Simulation summary

PBE0 run on Sr2HfSnO6 (I4/m) finished: computed direct gap Eg,dir = 6.716 eV
PBEsol run on SnCSi14 (P-42m) finished: ΔHf = 0.1 eV atom⁻¹
rSCAN run on Cu2PbSnS5 (P3m1), at 0.5 GPa finished: density of states within about 0.2 eV of the Fermi energy = 0.671 states/eV per atom
PBEsol run on 4H-BaMnO3 (P63/mmc), -3% biaxial strain in the (11-20) plane (remark: not the ground state) finished: volume = 12 Å^3/atom; vs measured: unstrained BaMnO3 (R-3m): volume 12.93 Å³/atom (diffraction)
SevenNet-0 (machine-learned potential) run on Zr2Fe3Ge (P6_3/mmc, no. 194), +2% uniaxial strain parallel to [0001] finished: elastic strain energy = 2.891 meV atom⁻¹, stress along the uniaxial loading direction (positive for tension) = 3.080 GPa
r2SCAN run on MgLaYO4 (I4mm, no. 107) finished: mass per unit volume = 5.884 g/cm³, mean distance to the closest neighbouring atom = 2.072 angstrom, lattice constant a = 3.829 angstrom, lattice parameter c = 12.17 angstrom, mean Y-site bond distance (CN = 5) = 2.408 angstrom
LDA run on hexagonal nickel monoantimonide, +2% uniaxial strain parallel to [0001] finished: lowest Γ-point phonon frequency excluding acoustic modes (imaginary reported as negative) = 138.4 1/cm
PBEsol run on ordered HfSe1.5Te0.5, atomically thin sheet, biaxially strained in plane by +1.6% finished: VBM depth below vacuum = 5.0 eV
PBE run on WMoCuAl5 (P4/mmm, no. 123), (110) biaxial strain, ε = -1.5% finished: lattice constant a = 3.759 angstrom, lattice parameter c = 8.167 angstrom, mass per unit volume = 6.883 g/cm³, mean distance to the closest neighbouring atom = 2.632 angstrom, minimum first-shell distance around W = 2.632 angstrom, longest W–neighbour distance in the first coordination sphere = 2.711 angstrom
PBE run on NiAs-type molybdenum mononitride (P6_3/mmc, no. 194), +0.75% uniaxial strain parallel to [1-100] finished: density of states within about 0.2 eV of the Fermi energy = 0.484 states/eV per atom, average vF = 6.740 10⁵ m/s, elastic strain energy = 0.822 meV atom⁻¹, stress along the uniaxial loading direction (positive for tension) = 3.404 GPa
SCAN run on BaSrMn2O6 (P-6m2), spins ferromagnetic finished: computed bandgap = 1.2 eV
PET-OMat-S+D3(BJ) (machine-learned potential) run on β-tin(IV) nitride finished: lowest Γ-point phonon frequency excluding acoustic modes (imaginary reported as negative) = -205.2 1/cm
PBE run on Zr2CN (P3m1, no. 156) finished: ΔHf = -1.4 eV atom⁻¹
r2SCAN run on magnesium silicon diphosphide (Pna2_1, no. 33) (remark: doubtful: it includes the strain energy of another functional's geometry) finished: ΔHf = -0.5 eV atom⁻¹
BLYP run on cubic strontium hafnium oxide (Pm-3m, no. 221), P = 6 GPa finished: computed direct gap Eg,dir = 4.153 eV; vs measured: SrHfO3 (Pnma): band gap 6.1 eV (film, spectroscopic ellipsometry)
PBE run on Cs2Cd2Cl3Br3 (P-6m2, no. 187), (10-10) biaxial strain, ε = +3% finished: volume = 37 Å^3/atom
r2SCAN run on brannerite-type zinc metavanadate (C2/m, no. 12), -1.2% uniaxial strain parallel to [010] finished: lattice constant a = 9.307 angstrom, b lattice parameter = 3.455 angstrom, lattice parameter c = 6.631 angstrom, mass per unit volume = 4.420 g/cm³, mean distance to the closest neighbouring atom = 1.745 angstrom, minimum first-shell distance around V = 1.674 angstrom; vs measured: ZnV2O6 (monoclinic ambient phase, C2/m): a = 9.265, b = 3.524, c = 6.589 Å (300 K, powder XRD, on the paper's own axes); unstrained ZnV2O6 (C2): density 4.35 g/cm³
revTPSS run on BaSrHf2O6 (R3m, no. 160) (remark: doubtful) finished: volume = 14 Å^3/atom
PBE run on BaPbZrSnO6 (Pmmm, no. 47) finished: hole effective mass mh* harmonically averaged over directions = 0.604 m_e
LDA run on V2MnFe (P4/mmm, no. 123) finished: total magnetic moment per atom = 0.1 μB/atom
LDA run on GeSe, sheet finished: CBM depth below vacuum = 3.5 eV
rev-vdW-DF2 run on molybdenum diarsenide (I4/mmm, no. 139) finished: volume = 17 Å^3/atom; vs measured: MoAs2 (C2): volume 16.77 Å³/atom (diffraction)
PBE run on In3GaAs2P2 (P-4m2, no. 115) finished: volume = 26 Å^3/atom
r2SCAN run on Ni3Cu3In2 (R-3m) finished: density of states within about 0.2 eV of the Fermi energy = 0.498 states/eV per atom
PBE0@PBE run on ordered HfSe1.5S0.5, atomically thin sheet, uniaxial strain of +1.6% parallel to the shortest primitive vector finished: computed direct gap Eg,dir = 2.154 eV
PBE run on ordered Ta0.5Nb0.5O2 (P2_1/c, no. 14), +3% axial strain along [100] at fixed cross-section finished: density of states within about 0.4 eV of the Fermi energy = 0.440 states/eV per atom
MACE-MPA-0 (machine-learned potential) run on SnCdO2 (P4mm, no. 99) (remark: doubtful: it includes the strain energy of another functional's geometry) finished: ΔHf = -1.1 eV atom⁻¹
PBE+D3(BJ) run on Bi2Sb2SeTe5 (R3m, no. 160) finished: volume = 32 Å^3/atom
SevenNet-l3i5 (machine-learned potential) run on Au2SbBi (P4/mmm, no. 123) finished: incompressibility = 74 GPa
rev-vdW-DF2 run on Rb (Im-3m) finished: volume = 85 Å^3/atom; vs measured: volume 88.56 Å³/atom (90 K, diffraction)
LDA run on InAl3P2As2 (Pm), +0.8% biaxial strain in the (001) plane finished: hole effective mass mh* harmonically averaged over directions = 0.189 m_e
PBE run on Hf2TiCN2 (Imm2, no. 44) finished: volume = 11 Å^3/atom